* B1 YN, (001) surface plane, 12.3 Å film: HSE06@PBE computed minimum vertical band gap 1.356 eV; vs experimental value: bulk YN (Fm-3m): smallest direct gap 1.45 eV (powder, optical absorption edge)
* alpha-GeTe, neutral Ge vacancy, under -1.5% of biaxial strain in the (0001) plane, 32-atom cell, Ge-rich: PBEsol defect formation enthalpy ΔH<sub>f</sub> 0.5 eV
* B2 YRh (#221), (110) surface plane, 4.8 Å film: PBE N(E) within ~0.2 eV of E<sub>F</sub> 0.570 states/eV per atom
* hexagonal TaMoSe<sub>4</sub> (#187), substitutional W impurity at the Ta site, 1 in 4: PBE+D3(BJ) (remark: doubtful) N(E) within ~0.4 eV of E<sub>F</sub> 0.303 states/eV per atom
* rhombohedral ZrSiC<sub>2</sub> (#160): PBEsol computed maximum gap around the Fermi energy 0.940 eV, computed energy gap between occupied and unoccupied states 0.940 eV
* monoclinic SnSi<sub>2</sub>O<sub>6</sub> (#15): LDA computed band gap 2.7 eV
* AlAs, (110) surface plane, 4.1 Å film: PBE E<sub>vac</sub> − E<sub>VBM</sub> 5.6 eV; vs experimental value: AlAs (F-43m): ionisation energy 6 eV
* monoclinic Sr<sub>2</sub>Pd<sub>2</sub>In (#15), substitutional Ag impurity at the Pd site, 25% Ag: r2SCAN N(E) within ~0.4 eV of E<sub>F</sub> 0.481 states/eV per atom
* rhombohedral NaLiSbNbO<sub>6</sub> (#146): PBE computed band gap 2.6 eV
* AlGaMgO4 (R3m), (11-20) surface, 6.3 Å film: SCAN E<sub>vac</sub> − E<sub>VBM</sub> 6.5 eV
* monoclinic GaAl<sub>5</sub>N<sub>6</sub> (#8), substitutional C impurity at the N site (site 6 of 6), 8.33% C: LDA (remark: doubtful: the moment doesn't fit the electron count, so bands are partly filled on this k-mesh) total spin moment per cell 0.783 Bohr magnetons, largest on-site spin moment 0.428 Bohr magnetons
* monoclinic Sc<sub>3</sub>InGa<sub>2</sub>N<sub>6</sub> (#8): r2SCAN enthalpy of formation -1.1 eV per atom
* AuSb2 (Pa-3): PBEsol N(E) within ~0.4 eV of E<sub>F</sub> 0.420 states/eV per atom
* Ga3Al2As5 (Cm), (010) surface, 8.1 Å film: PBEsol average nearest-neighbour interatomic distance 2.445 angstrom, slab thickness d between the centres of the outermost atoms 6.569 angstrom, min. internuclear distance 2.431 angstrom
* hexagonal ordered Ta<sub>0.5</sub>Nb<sub>0.5</sub>N (#187), (11-20) surface plane, 4.5 Å film: PET-OMAD-S (machine-learned potential) surface energy per unit area 2.5 J/m^2
* Hf<sub>3</sub>S<sub>4</sub>Se<sub>2</sub>, freestanding sheet: PBE CBM depth below vacuum 5.0 eV
* rhombohedral Sc<sub>2</sub>InGaO<sub>6</sub> (#146), substitutional Cd impurity at the Ga site, 1 in 4: LDA total spin moment per cell 1 Bohr magnetons, largest on-site spin moment 0.138 Bohr magnetons
* Al2InGaO6 (R3): SevenNet-l3i5 (machine-learned potential) enthalpy of formation -2.3 eV per atom
* fluorite-type NiSi<sub>2</sub>: LDA N(E<sub>F</sub>) 0.287 states/eV per atom, mean Fermi speed 6.714 10⁵ m/s
* monoclinic Be<sub>3</sub>ZnO<sub>3</sub>Se (#6), substitutional Cu impurity at the Zn site, 1 in 4: PBEsol cell parameter a 5.238 angstrom, unit-cell parameter b 2.993 angstrom, c lattice constant 5.523 angstrom, mean distance between the dopant and its 3 nearest neighbours 2.129 angstrom, ΔV/V (per-atom volumes) -0.655 %
* monoclinic Au<sub>2</sub>Ni<sub>3</sub>Sn<sub>2</sub> (#12), (001) surface plane, 15.1 Å film: PBE surface energy per unit area 1.0 J/m^2
* trigonal NiAl<sub>2</sub> (#164), substitutional Cd impurity at the Al site, 5.56% Cd: r2SCAN cell parameter a 2.786 angstrom, c lattice constant 6.099 angstrom, mean distance between the dopant and its 3 nearest neighbours 2.621 angstrom, ΔV/V (per-atom volumes) 1.924 %
* trigonal WAlN<sub>2</sub> (#156), (11-20) surface plane, 8.9 Å film: PET-OMat-S (machine-learned potential) surface energy per unit area 1.5 J/m^2
* tetragonal TaMoN (#129), (100) surface plane, 7.7 Å film: optB88-vdW work function 4.3 eV
* AuAg9In2 (P4/mmm), neutral Ag vacancy (site 1 of 4), 24-atom cell: PBEsol N(E) within ~0.4 eV of E<sub>F</sub> 0.295 states/eV per atom
* monoclinic Al<sub>2</sub>B<sub>3</sub>As<sub>4</sub>P (#8): PBEsol enthalpy of mixing ΔH<sub>mix</sub> from the Cm end members Al<sub>2</sub>B<sub>3</sub>P<sub>5</sub> and Al<sub>2</sub>B<sub>3</sub>As<sub>5</sub> 12.41 meV/atom
* HfZrO4 (P21/c): SevenNet-0 (machine-learned potential) volume 13 Å^3/atom
* orthorhombic CdZnSSe (#26), (010) surface plane, 14.1 Å film: LDA CBM depth below vacuum 4.5 eV
* monoclinic W<sub>3</sub>S<sub>4</sub>Se<sub>2</sub> (#8): PET-MAD-S 1.6+D3(BJ) (machine-learned potential) volume 19 Å^3/atom
* half-Heusler ZrCoSb, substitutional Sn impurity at the Sb site, 1 in 8: PBE (remark: doubtful: it includes the strain energy of another functional's geometry) substitution energy 1.0 eV
* Ag<sub>2</sub>Cu, (0001) slab, about 13 Å thick ({111} on the underlying cubic axes): LDA N(E) within ~0.2 eV of E<sub>F</sub> 0.282 states/eV per atom
* cubic Ti<sub>2</sub>MnOs (#225): PBEsol computed band gap 0.0 eV